Computed values

Formula	Space group	Case	Functional	Remark	Calculated E_gap [eV]	experimental value
pyrite IrS2	-	-	rev-vdW-DF2	-	0.00	IrS2 (Pnma): optical gap = 0.9 eV (298 K)
Ag2LiGe	Fm-3m	-	GGA-PBEsol	-	0.00	-
anti-CdCl2-type Cs2O	-	-	PBE0	-	2.68	band gap = 2.0 eV (n-type)
BiBa2SbO6	Fm-3m	(001) in-plane biaxial strain of -1.2%	HSE06@PBE	-	2.70	-
NbZrC2	R-3m	+1.5% [0001] uniaxial strain	optB88-vdW	-	0.00	-
RuLaSr2O6	R-3	-	GGA-PBEsol	-	0.29	-
tetragonal BaC2	I4/mmm	-	AM05	-	1.49	-
In3P2As	P3m1	-	GW (G0W0 from PBE)	-	0.68	-
ZrSnTe4	P3m1	on the lattice of TiSnTe4	rev-vdW-DF2	-	0.00	-
Cd4Mg2S3Se3	P3m1	-	DFT-LDA	-	0.80	-
ordered KCl0.8I0.2	P4/mmm	-	HSE03	-	4.60	-
MnCuP	P-62m	-	r2SCAN meta-GGA	-	0.00	-
Al2YLaO6	R32	-	r2SCAN meta-GGA	-	5.07	-
Sc5YN6	Pmmm	-	GGA-PBE	-	0.00	-
OsLiO3	R-3c	(0001) in-plane biaxial strain of -3%	RPBE	-	0.00	-
HfS2	-	sheet	HSE06 hybrid DFT	-	2.15	-
InGa2P3	P3m1	+1.5% biaxial strain in the (0001) plane	GW (G0W0 from LDA)	-	1.53	-
AgAuY2O4	P-6m2	-	HSE06 hybrid DFT	-	3.61	-
NbWCdKO6	F-43m	-	RPBE	-	0.00	-
InSc2N3	P-3m1	-	GGA-PBE	-	1.03	-
ordered LiCl0.5Br0.5	Amm2	-	HSE06@PBE	-	5.37	-
Cu5Ir	R-3m	at 6 GPa	GGA-PBEsol	-	0.00	-
TaNb3N4	C2	+2.25% shear strain between [100] and [001]	GGA-PBE	doubtful: the k-points may have missed a band edge, or a crossing of bands	0.39	-
marcasite-type OsP2	-	-1% [100] uniaxial strain	r2SCAN meta-GGA	-	0.90	OsP2 (Pnnm): optical gap = 1.2 eV (at 300 K, by optical reflectance, on a polycrystal)